Simulation summary

MACE-MPA-0 (machine-learned potential) run on Ag2Se in #224 finished: volume = 31.4 Å³ per atom [experiment: Ag2Se (P212121): volume 19.86 Å³/atom (290 K, diffraction)]
PET-OMAD-S+D3(BJ) (machine-learned potential) run on TlGaS2 in #187 finished: volume = 22.9 Å³ per atom
AM05 run on B31 NiSi, +1% [010] uniaxial strain finished: volume = 11.7 Å³ per atom [experiment: unstrained NiSi (Pnma): volume 12.10 Å³/atom (diffraction)]
GFN1-xTB (tight binding) run on rutile (TiO2), (001) biaxial strain, ε = -1% finished: volume = 9.1 Å³ per atom [experiment: unstrained TiO2 (P42/mnm): volume 10.40 Å³/atom (diffraction)]